Simulation summary

Calculations on orthorhombic LaHfCoAu (space group Amm2, No. 38) with PW91 yield a ΔH_f of -0.3 eV atom⁻¹.

Calculations on rhombohedral ordered LiNb0.5Ta0.5O3 (space group R-3, No. 148) (R-3 configuration, 0% heteroatomic pairs) with LAK (remark: doubtful: it includes the strain energy of another functional's geometry) yield a ΔE relative to the R3 configuration of -2.077 meV atom⁻¹.

With DFT-PBEsol, we obtain for orthorhombic Ni5Ga3 (space group Cmmm, No. 65) an a-axis lattice constant of 6.669 Å, a lattice parameter b of 7.427 Å, a unit-cell parameter c of 3.697 Å, a ρ_calc of 9.118 g/cm^3 and a ⟨d_NN⟩ of 2.436 Å. Experiment gives it a = 6.72, b = 7.53, c = 3.77 Å (diffraction, on the paper's own axes).

With DFT-PBE, we obtain for Pt3Cd3AlAs (space group Pmm2) a density of states within about 0.2 eV of the Fermi energy of 0.279 states/eV per atom.

With DFT (LDA), we obtain for trigonal Hf3ReS4Se4 (space group P3m1, No. 156) (at a pressure of 4 GPa) a net magnetization of 0.0 μ_B/atom.

Calculations on MoTe2 (space group Pa-3) with DFT (LDA) yield a density of states within about 0.4 eV of the Fermi energy of 0.961 states/eV per atom, an electron spin polarization in an energy window around E_F of -22.57 % and a largest local magnetic moment (spin contribution) of 1.316 μB.

With MACE-MPA-0 (machine-learned potential), we obtain for tetragonal Hf2WC3 (space group I4/mmm, No. 139) a minimum optical phonon frequency ω_min at the Γ point (imaginary modes negative) of 105.7 cm⁻¹.

With DFT (LDA), we obtain for monoclinic VOF3 (space group P2_1/c, No. 14) ((010) in-plane biaxial strain of +0.75%) a calculated energy gap of 3.2 eV.

Calculations on vacancy-ordered double perovskite Cs2TiCl6 (at a pressure of 3 GPa) with DFT-PBEsol yield a minimum optical phonon frequency ω_min at the Γ point (imaginary modes negative) of 67.13 cm⁻¹.

With PET-OMat-S (machine-learned potential), we obtain for orthorhombic FeTeO4 (space group Cmmm, No. 65) (remark: not the ground state) a Γ-point frequency of the computational cell's topmost phonon branch of 668.8 cm⁻¹.

With PET-OMat-S (machine-learned potential), we obtain for gamma-TiH (space group P4_2/mmc, No. 131) (at a pressure of 2.5 GPa) a volume of 10 Å^3/atom.

Calculations on Na2O (space group Fm-3m) (+1.6% biaxial strain in the (110) plane) with DFT-PBEsol yield an E_strain of 1.967 meV atom⁻¹ and a direction-averaged in-plane stress σ_ip (positive for tension) of 1.488 GPa.

Calculations on tetragonal La3Ti2FeO9 (space group P4/mmm, No. 123) (at a pressure of 16 GPa) with DFT (r2SCAN) yield a density of states within about 0.4 eV of the Fermi energy of 0.196 states/eV per atom.

With DFT-PBEsol, we obtain for a sheet of GeSe (+2.25% uniaxial strain along a shortest lattice vector, other dimensions held) a ⟨d_NN⟩ of 2.498 Å, a vertical height h between the lowest and highest atoms of 2.631 Å, a smallest first-neighbour distance of selenium of 2.498 Å and a longest Se bond length in the first coordination shell of 2.690 Å.

With PET-OMat-S (machine-learned potential), we obtain for Fe3CoNi8 (space group Pmmm) a minimum optical phonon frequency ω_min at the Γ point (imaginary modes negative) of 113.6 cm⁻¹.

Calculations on Cu3Ni3In2Sb2 (space group Pmm2) (-1.2% biaxial strain in the (001) plane) with PET-MAD-S 1.6 (machine-learned potential) yield an E_strain of 2.530 meV atom⁻¹ and a direction-averaged in-plane stress σ_ip (positive for tension) of -2.109 GPa.